First-principles data

Task: estimate the r²SCAN result for SmIr (space group Pm-3m) (remark: 4f moments left out; the magnetic order is undecided).
Answer: largest atomic moment 0.28 μB, magnetisation 0.00 T, size of the spin polarisation at Fermi level 0.0 % and lead of parallel spins over the best other order -3.3 meV per magnetic atom

Task: estimate the r²SCAN result for rhombohedral Ni<sub>17</sub>Y<sub>2</sub> (space group R-3m).
Answer: largest atomic moment 0.64 μB, magnetisation 0.45 T and size of the spin polarisation at Fermi level 71 %
In experiments on Ni17Y2 (P63/mmc), the saturation moment per atom is 0.242 μB (magnetic measurement).

Q: What does r2SCAN+rVV10 give for rhombohedral Cl<sub>3</sub>FeI<sub>3</sub>La (space group R3)?
A: The largest atomic moment is 3.86 μB, the magnetisation is 0.00 T and the lead of parallel spins over the best other order is -13 meV per magnetic atom.

Task: estimate the r²SCAN result for orthorhombic LuSnZr (space group Pnma).
Answer: largest atomic moment 0.69 μB, magnetisation 0.23 T, size of the spin polarisation at Fermi level 6 % and lead of parallel spins over the best other order 28 meV per magnetic atom

Q: What does r2SCAN+U give for NaFe2F6 (space group P312) (remark: the magnetic order is undecided)?
A: The largest atomic moment is 4.08 μB, the magnetisation is 0.90 T and the lead of parallel spins over the best other order is -0.2 meV per magnetic atom.

Q: What does r²SCAN give for tetragonal Cl<sub>3</sub>H<sub>4</sub>NNi (space group I4/mcm)?
A: The largest atomic moment is 1.53 μB, the magnetisation is 0.00 T and the lead of parallel spins over the best other order is -205 meV per magnetic atom.

Q: What does r²SCAN give for tetragonal F<sub>13</sub>K<sub>3</sub>Pd<sub>4</sub> (space group I4/mmm)?
A: The largest atomic moment is 1.19 μB, the magnetisation is 0.00 T and the lead of parallel spins over the best other order is -362 meV per magnetic atom.

Task: estimate the r²SCAN result for LiCo3Rh4 (space group P4/mmm).
Answer: largest atomic moment 2.44 μB, magnetisation 1.24 T, size of the spin polarisation at Fermi level 67 % and lead of parallel spins over the best other order 208 meV per magnetic atom

Q: What does r²SCAN give for MgMn4BeAs4 (space group I-42m)?
A: The largest atomic moment is 3.95 μB, the magnetisation is 0.00 T and the lead of parallel spins over the best other order is -465 meV per magnetic atom.

Q: What does r²SCAN give for CeCo2Al6 (space group P4/mmm)?
A: The largest atomic moment is 0.96 μB, the magnetisation is 0.03 T and the size of the spin polarisation at Fermi level is 12 %.

Q: What does r²SCAN give for orthorhombic K<sub>2</sub>Mn<sub>5</sub>S<sub>6</sub> (space group F222)?
A: The largest atomic moment is 4.04 μB and the magnetisation is 0.18 T.

Q: What does r²SCAN give for tetragonal B<sub>2</sub>BeFe<sub>2</sub> (space group P4/mbm)?
A: The largest atomic moment is 1.65 μB, the magnetisation is 0.00 T, the size of the spin polarisation at Fermi level is 0.0 % and the lead of parallel spins over the best other order is -50.3 meV per magnetic atom.

Task: estimate the r²SCAN result for CSnV<sub>2</sub> MAX phase.
Answer: largest atomic moment 0.29 μB, magnetisation 0.00 T, size of the spin polarisation at Fermi level 0.0 % and lead of parallel spins over the best other order -1 meV per magnetic atom

Q: What does r2SCAN+U give for tetragonal vanadyl molybdate (space group P4/nmm)?
A: The largest atomic moment is 0.66 μB, the magnetisation is 0.00 T and the lead of parallel spins over the best other order is -22.9 meV per magnetic atom.
In experiments on VMoO5 (P4/n), the ordered moment is 0.41 μB (for V, 2 K, neutron powder diffraction).

Q: What does r²SCAN give for orthorhombic CuF<sub>6</sub>RbZn (space group Imma)?
A: The largest atomic moment is 1.17 μB, the magnetisation is 0.00 T and the lead of parallel spins over the best other order is -80 meV per magnetic atom.

Q: What does r²SCAN give for rhombohedral CoFeH<sub>6</sub>Y (space group R3m)?
A: The largest atomic moment is 1.78 μB, the magnetisation is 0.00 T and the lead of parallel spins over the best other order is -24 meV per magnetic atom.